{"compound": "Hf5P6", "space_group": "C2/m", "method": "DFT-r2SCAN", "V/N [Å^3/atom]": 19.2}
{"compound": "Cr2FePd9", "space_group": "P4/mmm", "method": "DFT-r2SCAN", "V/N [Å^3/atom]": 14.6}
{"compound": "Hf2Ni2Sb", "space_group": "P4/mbm", "method": "DFT-r2SCAN", "V/N [Å^3/atom]": 16.8}
{"compound": "PdPtBi", "space_group": "C2/m", "method": "DFT-r2SCAN", "V/N [Å^3/atom]": 20.1}
{"compound": "La2Mo2N5", "space_group": "P4/mmm", "method": "DFT-r2SCAN", "V/N [Å^3/atom]": 13.6}
{"compound": "CaPt2ZnSi2", "space_group": "P-3m1", "method": "DFT-r2SCAN", "V/N [Å^3/atom]": 17.5}
{"compound": "Sc2FePt", "space_group": "P4/mmm", "method": "DFT-r2SCAN", "V/N [Å^3/atom]": 17.1}
{"compound": "Sc3RhPt2", "space_group": "Cmmm", "method": "DFT-r2SCAN", "V/N [Å^3/atom]": 17.3}
{"compound": "Y3Sc2Mg", "space_group": "P4/mmm", "method": "DFT-r2SCAN", "V/N [Å^3/atom]": 28.7}
{"compound": "Rb2YScTe4", "space_group": "P2/m", "method": "r2SCAN+rVV10", "V/N [Å^3/atom]": 35.2}
{"compound": "Ti4NiN2", "space_group": "Cmcm", "method": "DFT-r2SCAN", "V/N [Å^3/atom]": 11.8}
{"compound": "Cs4TlF5", "space_group": "I4", "method": "DFT-r2SCAN", "V/N [Å^3/atom]": 26.0}
{"compound": "MnCo", "space_group": "R-3m", "method": "DFT-r2SCAN", "V/N [Å^3/atom]": 12.7}
{"compound": "BaZnSi", "space_group": "Pmmm", "method": "DFT-r2SCAN", "V/N [Å^3/atom]": 26.8, "experimental value": "BaZnSi (P63/mmc): volume 26.90 Å³/atom (diffraction)"}
{"compound": "Sc4Cr2Al3C3", "space_group": "C2/c", "method": "DFT-r2SCAN", "V/N [Å^3/atom]": 14.8}
{"compound": "Nd4Si3S12", "space_group": "R3c", "method": "DFT-r2SCAN", "V/N [Å^3/atom]": 22.3}